Calculations on ordered PbZr₀.₅Ti₀.₅O₃ [Pmm2] (-1.2% biaxial strain in the (010) plane) with LDA yield a V/N of 13 Å³ per atom.

Calculations on MgAg₂SiS₄ [I4̄] with BLYP yield a V/N of 24 Å³ per atom.

With PBE, we obtain for Pb4S2SeTe [Cmmm] a V/N of 30 Å³ per atom.

With PBEsol, we obtain for Hg2AsI [P3m1] a V/N of 29 Å³ per atom.

With r²SCAN, we obtain for ordered W₀.₅Mo₀.₅N [Cc] a V/N of 10 Å³ per atom.

With LDA, we obtain for calcium magnesium metasilicate diopside (+2% biaxial strain in the (001) plane) a V/N of 11 Å³ per atom. In the lab, unstrained CaMgSi2O6 (C2/c) shows a volume of 10.98 Å³/atom (diffraction).

With MS2, we obtain for NbSF₂ [P4/mmm] (-3% biaxial strain in the (001) plane) a V/N of 18 Å³ per atom.

With CHGNet 0.3.0+D3(BJ) (machine-learned potential), we obtain for tungsten disulphide [P6₃/mmc] (+2.4% biaxial strain in the (0001) plane) a V/N of 18 Å³ per atom. In the lab, unstrained WS2 (P63/mmc) shows a volume of 17.68 Å³/atom (diffraction).

Calculations on HfTiO4 [P-4m2] with LDA yield a V/N of 10 Å³ per atom.

Calculations on Ag6PAs [P-6m2] with PBE yield a V/N of 19 Å³ per atom.

With PBE, we obtain for LiRuZn2 [Fm-3m] a V/N of 14 Å³ per atom.

With r²SCAN, we obtain for D022 TaPd₃ [I4/mmm] a V/N of 15 Å³ per atom. Experiment gives it a volume of 15.01 Å³/atom (diffraction).

Calculations on Fe₆Cd₂CN [P4/mmm] with PBE yield a V/N of 12 Å³ per atom.

With PBEsol, we obtain for Li₂PdSe₂ [Immm] a V/N of 21 Å³ per atom.

Calculations on ScAlN2 [R-3m] with vdW-DF-cx yield a V/N of 10 Å³ per atom.

With SCAN, we obtain for Au₃AsSe₃ [R3c] a V/N of 24 Å³ per atom.

Calculations on VMoZn6 [P4/mmm] (+1.6% biaxial strain in the (100) plane) with PBEsol yield a V/N of 14 Å³ per atom.

With LDA, we obtain for GST124 [R3m] a V/N of 30 Å³ per atom.

With GFN1-xTB (tight binding), we obtain for IrPtNi₆Si₈ [Pm] (+2.4% biaxial strain in the (001) plane) (remark: doubtful: it relaxed to a cell whose proportions differ from the given one's by over 8%) a V/N of 15 Å³ per atom.

Calculations on ordered Sn₀.₅Ge₀.₂₅Si₀.₂₅ [R3m] (+1.2% uniaxial strain along [11-20]) with PBE yield a V/N of 29 Å³ per atom.

Calculations on TiSi3O8 [P-4m2] with PET-OMat-S (machine-learned potential) yield a V/N of 19 Å³ per atom.

With PBE, we obtain for ordered Hf₀.₇₅Zr₀.₂₅N [R3̄m] (+1% biaxial strain in the (10-10) plane) a V/N of 12 Å³ per atom.

With Stillinger-Weber (force field), we obtain for ordered HgSe₀.₅Te₀.₅ [P3m1] a V/N of 31 Å³ per atom.

With MACE-MPA-0+D3(BJ) (machine-learned potential), we obtain for Sc₂InN₃ [I4/mmm] (+0.75% uniaxial strain along [110]) a V/N of 12 Å³ per atom.